| Compound | Symmetry | System | Method | Remark | Volume [Å³ per atom] | measured |
|---|---|---|---|---|---|---|
| Mg2Zn3SSe4 | R3m | - | DFT-PBEsol | - | 23.2 | - |
| MoRuCo | Amm2 | -1% biaxial strain in the (001) plane | DFT-r2SCAN | - | 12.9 | - |
| TiRh2Al5 | Cm | - | r2SCAN+D3(BJ) | - | 14.6 | - |
| CrPt3As2 | Ibam | - | DFT-r2SCAN | not the ground state | 16.2 | - |
| MnFe2PdCo2 | P4mm | - | HSEsol | - | 12.6 | - |
| LiHf2Cl6 | P-31m | - | AM05 | - | 21.7 | - |
| In2TeSe | Fmmm | (010) plane strained biaxially by -2.25% | DFT-HSE06 | - | 30.1 | - |
| I2Br | C2 | uniaxially strained by -0.5% along [100] | r2SCAN+D3(BJ) | - | 40.4 | - |
| Ti3Mo2C2N3 | R3m | pressure: 5 GPa | r2SCAN+SOC | - | 9.7 | - |
| L12 U3Si | - | - | MACE-MPA-0 (machine-learned potential) | - | 19.0 | volume = 20.52 Å³/atom (diffraction) |
| Si2H2Cl4 | P21/c | - | rVV10 | - | 22.3 | - |
| Ga5InN6 | Pmm2 | - | DFT-PBEsol | - | 12.0 | - |
| Pb5CdS3Te3 | P3m1 | - | vdW-DF | - | 32.2 | - |
| Ag2GaAsSe4 | I-4 | - | PBEsol+D3 | - | 25.9 | - |
| LaY5As6 | C2/m | (010) plane strained biaxially by -1% | DFT-r2SCAN | - | 25.2 | - |
| Tl6WO12 | R-3 | - | DFT-r2SCAN | - | 13.7 | - |